DFT results

[DFT-HSE06] Zn3HgCsAs3 [Pmm2]: theoretical smallest direct gap = 0.207 eV
[DFT-r2SCAN] Zn4As2IBr [I-4]: average volume per atom = 26.1 Å^3/atom
[rVV10] Pt5S3Se5Te2 [P3m1]: B0 = 49 GPa
[DFT-PBEsol] GaSnTlF6 [P3]: B0 = 17 GPa
[DFT (LDA)] Mo4NbTa [P-3m1]: average DOS within approximately ±0.2 eV of the Fermi level = 0.514 states/eV per atom
[rev-vdW-DF2] Al6InMgBa2 [C222] (remark: doubtful: it includes the strain energy of another functional's geometry): ΔEf = -0.29 eV per atom
[DFT-PBEsol] InGeTe2 [R-3m], +1% uniaxial strain along [1-100], other dimensions held: lowest q = 0 optical phonon frequency ν_opt (minus sign if imaginary) = 57.84 cm⁻¹
[DFT (LDA)] ZrNi2Si2 [I4/mmm], at 2.5 GPa: average volume per atom = 12.9 Å^3/atom [experiment: ZrNi2Si2 (I4/mmm) at ambient pressure: volume = 13.61 Å³/atom (diffraction)]
[DFT-r2SCAN] trigonal BaSi2 [P-3m1], -1.6% uniaxial strain along [11-20]: mean lateral strain ε_lat = 0.439 %
[LAK] NiSiGe [F-43m], on the lattice of NiAlGe: average DOS within approximately ±0.2 eV of the Fermi level = 0.315 states/eV per atom, average band velocity magnitude at EF = 7.673 10⁵ m/s, largest single-site spin moment (m_max) = 0.000 Bohr magnetons
[PET-OMAD-S (machine-learned potential)] TaHfMoC3 [Imm2]: B0 = 285 GPa
[PET-OMAD-S (machine-learned potential)] ZnCdMg2O4 [R3m]: average volume per atom = 10.3 Å^3/atom
[DSH] AlYSc4N6 [Amm2]: theoretical band-gap energy = 1.40 eV
[DFT-r2SCAN] Al3Cu2NiTiY2 [Amm2]: average DOS within approximately ±0.2 eV of the Fermi level = 0.825 states/eV per atom
[rev-vdW-DF2] Zr2HfAs4 [I-42d] (remark: doubtful: it includes the strain energy of another functional's geometry): alloy formation enthalpy from the I-43d parent compounds Hf3As4 and Zr3As4 = -0.420 meV per atom
[DFT-r2SCAN] CrMo3Ru2 [R-3m], +2.4% biaxial strain in the (11-20) plane, other dimensions held: lowest q = 0 optical phonon frequency ν_opt (minus sign if imaginary) = 76.21 cm⁻¹
[DFT (LDA)] Zn2CuSi [Pmm2]: average volume per atom = 13.2 Å^3/atom
[DFT-r2SCAN] PtPdCr6N2 [Fm-3m]: average DOS within approximately ±0.2 eV of the Fermi level = 1.307 states/eV per atom
[DFT-HSE06] PbAu3Ba2 [Pmm2]: average volume per atom = 30.2 Å^3/atom
[DFT-PBEsol] HgMg2P2 [P3m1] (remark: doubtful: the gap is so narrow that the bands may be inverted): direction-averaged hole mass mh (harmonic mean) = 0.552 mₑ
[HSE12] Mg2STe [R3m], +1.5% biaxial strain in the (0001) plane: theoretical band-gap energy = 2.66 eV
[DFT-r2SCAN] Hg5ZnSe4Te2 [P3m1] (remark: without LO-TO splitting): highest Γ-point phonon frequency = 183 cm⁻¹
[M06-2X] InAgTe2 [P-4m2]: theoretical smallest direct gap = 3.113 eV [experiment: InAgTe2 (I-42d): smallest direct gap = 1.12 eV (300 K, absorption)]
[PET-OMAD-S+D3(BJ) (machine-learned potential)] Al4Se3S3 [Cm], +0.5% uniaxial strain along [001]: average volume per atom = 20.0 Å^3/atom
[DFT-PBEsol] wurtzite BeTe, +2.4% biaxial strain in the (0001) plane, other dimensions held: strain energy Es = 10.95 meV per atom, mean in-plane stress σ∥ (positive = tensile) = 3.357 GPa
[DFT-PBEsol] CaMgSi2Al [I-4m2], on the lattice of CaMgGa2Al: ρph(300 K) in the ab plane = 42.75 μΩ-cm, phonon contribution to the c-axis resistivity at room temperature = 14.47 μΩ-cm, dimensionless electron–phonon coupling λel-ph = 0.559, electronic MFP λe (T = 300 K) = 6.161 nm
[PET-OMAD-S (machine-learned potential)] Cu2Sn2Ca3As4 [P-3m1]: lowest q = 0 optical phonon frequency ν_opt (minus sign if imaginary) = 34.88 cm⁻¹
[PET-MAD-S 1.6 (machine-learned potential)] PtRh2Cu [Cmmm]: ΔEf = -0.04 eV per atom
[MS1] CdNaCs2F6 [Fm-3m], +2.4% biaxial strain in the (001) plane: theoretical band-gap energy = 0.00 eV
[DFT-PBEsol] AuBa2N [R3m] (remark: doubtful): electron band mass = 0.23 mₑ
[DFT-HSE06] Ba2Sb2O5 [P21/c]: ΘD (elastic) = 248.7 K
[vdW-DF2] In3Zn3Pt2PdZr3 [Imm2], at 10 GPa: theoretical band-gap energy = 0.00 eV